Crystal, Space group, experiment, Functional, Remark, V/N [Å^3/atom]
rhombohedral HfSi2N4, No. 160, -, GFN1-xTB (tight binding), -, 10.1
HfZr2N3, P21/m, -, PBE, -, 12.0
rhombohedral Sb2SSeTe, No. 160, -, PET-MAD-S 1.6+D3(BJ) (machine-learned potential), -, 27.8
monoclinic HfZrCl8, No. 3, -, PET-MAD-S 1.6+D3(BJ) (machine-learned potential), -, 27.3
CuPt-ordered InAlP2, R3m, -, MACE-MPA-0+D3(BJ) (machine-learned potential), -, 22.9
orthorhombic TiSi, No. 65, -, WC, -, 14.3
rhombohedral CoNiTi2O6, No. 146, -, CHGNet 0.3.0 (machine-learned potential), not the ground state, 10.5
MnFeCo2, Imm2, -, MACE-MPA-0 (machine-learned potential), -, 11.6
cubic RuGe, No. 221, -, AM05, -, 13.5
rhombohedral ZnSiP2, No. 160, -, PBE, -, 19.9
zinc-blende SiGe, F-43m, -, GFN1-xTB (tight binding), -, 23.1
orthorhombic TaWO4, No. 65, -, PBE, -, 11.7
rhombohedral InGaAsSb, No. 160, -, CHGNet 0.3.0 (machine-learned potential), doubtful: it relaxed to a cell whose proportions differ from the given one's by over 8%, 29.3
antifluorite K2S, -, volume 33.65 Å³/atom (diffraction), PET-OMat-S+D3(BJ) (machine-learned potential), -, 33.0
zinc-blende InP, -, volume 25.27 Å³/atom (diffraction), PBE, -, 26.4
orthorhombic TiRuSi, No. 62, TiRuSi (Ima2): volume 14.16 Å³/atom (diffraction), PET-OMAD-S (machine-learned potential), -, 14.2
triclinic HfZrBr6Cl2, No. 1, -, PBE+D3(BJ), -, 31.2
rhombohedral InAlGa2O6, No. 146, -, SevenNet-l3i5 (machine-learned potential), -, 10.5
ZrTiO4, Pmc21, -, rigid-ion Morse (force field), -, 19.0
orthorhombic NaLiH4N2, No. 43, -, PBEsol, -, 9.0
monoclinic TiW, No. 11, -, EAM (force field), -, 16.9
rhombohedral TiMoC2, No. 166, -, r2SCAN, -, 10.2
orthorhombic CdHg3I8, No. 25, -, PBE+D3(BJ), -, 40.2
trigonal InGa2P2Sb, No. 156, -, PBEsol, -, 24.5